Hf3OsCu2 in P4/mmm; r²SCAN; formation energy: -0.33 eV per atom
In3AlP4 in I-42m; r2SCAN+rVV10; formation energy: -0.45 eV per atom
Hf7Sn8GeO32 in Fmmm; r2SCANh; formation energy: -2.69 eV per atom
Zr5CrSb2 in I4/mcm; r²SCAN; formation energy: -0.54 eV per atom
ZnSnBi2 in I-42d; r²SCAN; formation energy: 0.05 eV per atom
AsSO4F3 in P212121; HSE06+D3; formation energy: -1.56 eV per atom
CaB4 in Pnma; r²SCAN; formation energy: -0.39 eV per atom
2H-CuScO2; r2SCAN+U+rVV10; formation energy: -2.67 eV per atom
LaIn15Te8Se16 in P1, no spin; HSEsol; formation energy: -0.62 eV per atom
ZnNiGe2O6 in R3; HSE; formation energy: -1.64 eV per atom
sulvanite-type Cu3NbTe4; r2SCAN+rVV10; formation energy: -0.33 eV per atom
Pr3UN4 in P2/c; r2SCAN+rVV10; formation energy: -1.65 eV per atom
SrRh4Ge6 in I-42m; r²SCAN; formation energy: -0.55 eV per atom
Cu3AsSe4 in I-42m; r2SCAN+rVV10; formation energy: -0.18 eV per atom; vs lab value: formation enthalpy -146.3 kJ/mol (powder, 298 K, EMF)
Rh7WSe36Cl24 in P1; r2SCAN+rVV10; formation energy: -0.47 eV per atom
ZrNiSn in P63mc; r²SCAN; formation energy: -0.64 eV per atom
ThCr2Si2-type LaCo2Si2; r²SCAN; formation energy: -0.65 eV per atom
ErAgPb in P-62m; r²SCAN; formation energy: -0.46 eV per atom
AlSb2Se2Br4 in P-1; r2SCAN+rVV10; formation energy: -0.77 eV per atom
InAl53N54 in R3; r²SCAN; formation energy: -1.60 eV per atom
chekhovichite (Bi2Te2O5(TeO3)2); r²SCAN; formation energy: -1.17 eV per atom
Y2Mo2O7 in Fd-3m; r²SCAN; formation energy: -2.90 eV per atom
ThHg3 in P63/mmc; r²SCAN; formation energy: -0.31 eV per atom
BaNi5Ge3 in Cmcm; r²SCAN; formation energy: -0.40 eV per atom
orthorhombic Bi2Se3 in Pnma; r2SCAN+rVV10; formation energy: -0.43 eV per atom; vs lab value: Bi2Se3 (R-3m): formation enthalpy -140.2 kJ/mol
Ca3NCl3 in I4132; r²SCAN; formation energy: -2.21 eV per atom
Pt5SnSi in P4/mmm; r²SCAN; formation energy: -0.57 eV per atom
Zr12Zn12O in F-43m, no spin; r²SCAN; formation energy: -0.53 eV per atom
antiperovskite Eu3PbO; r²SCAN; formation energy: -1.69 eV per atom
ScV2Al20 in Fd-3m; r²SCAN; formation energy: -0.18 eV per atom
ZrVP in Pnma; r²SCAN; formation energy: -1.22 eV per atom
FeI2 in P-3m1; r2SCAN+rVV10; formation energy: -0.30 eV per atom; vs lab value: formation enthalpy -113 kJ/mol (298 K)